SevenNet-l3i5 (machine-learned potential) run on ordered Ba₀.₅Sr₀.₅HfO₃ (Imm2) (remark: without LO-TO splitting) finished: highest zone-center phonon frequency = 789 cm⁻¹
DFT-PBEsol run on HfZrO4 (P-4m2), +3% uniaxial strain along [001] finished: mean electronic relative permittivity = 5.200, long-wavelength refractive index (mean over directions) = 2.280, birefringence (extraordinary less ordinary index) = -0.135
MACE-MPA-0 (machine-learned potential) run on Os₂RbO₆ β-pyrochlore, -0.75% biaxial strain parallel to (001) finished: volume = 14.8 Å³ per atom [measured: unstrained Os2RbO6 (Fd-3m): volume = 14.37 Å³/atom (300 K, diffraction)]
DFT-PBEsol run on Hg2Mn3O5 (I4/mmm) finished: volume = 12.7 Å³ per atom
DFT-PBE run on ordered GaP₀.₂₅As₀.₅Sb₀.₂₅ (Pm), -3.6% biaxial strain parallel to (001) finished: volume = 23.2 Å³ per atom
DFT-PBEsol run on KSbO₂ (R-3m) finished: density = 4.893 g/cm³, mean distance to the nearest neighbour = 2.462 Å, lattice constant a = 3.502 Å, lattice constant c = 18.48 Å, mean distance from the Sb site to its 6 nearest neighbours = 2.370 Å
DFT-PBEsol run on cubic NiO (remark: doubtful) finished: density of states within about 0.2 eV of the Fermi level = 0.908 states/eV per atom, mean Fermi velocity = 4.231 10⁵ m/s
PET-OMat-S (machine-learned potential) run on ordered In₀.₂₅Ga₀.₅Al₀.₂₅Sb (P1), P1 ordered phase, 80% dissimilar pairs finished: bulk modulus = 44 GPa
DFT-PBEsol run on FeRuBi₂O₆ (R3), +0.5% biaxial strain parallel to (0001) finished: net magnetic moment = 0.39 μB per atom
DFT-PBE run on ZrHf₂SiO₈ (Cm), under an applied pressure of 7.5 GPa finished: volume = 11.8 Å³ per atom
DFT-PBEsol run on alpha-NbBiO₄, sheared by +3% between the [100] and [010] axes finished: calculated smallest direct gap = 3.067 eV [measured: unstrained NbBiO4 (P-1): band gap = 3.36 eV (powder, diffuse reflectance)]
DFT (LDA) run on h-BN (P63/mmc), +0.5% uniaxial strain along [1-100] finished: volume = 8.6 Å³ per atom [measured: unstrained BN (P63/mmc): volume = 9.04 Å³/atom (diffraction)]
DFT (LDA) run on VMo₂TiS₈ (P-6m2) finished: net magnetic moment = 0.02 μB per atom
DFT (LDA) run on Sn2GePb5 (Pmm2), +1% biaxial strain in the (001) plane finished: calculated band gap = 0.00 eV
DFT-PBEsol run on Cu₂Ni (Fm-3m) finished: lowest optical phonon at the zone centre (negative if imaginary) = 190.6 cm⁻¹
DFT-PBE run on Al₂NiMn (P4/mmm) finished: formation energy = -0.48 eV per atom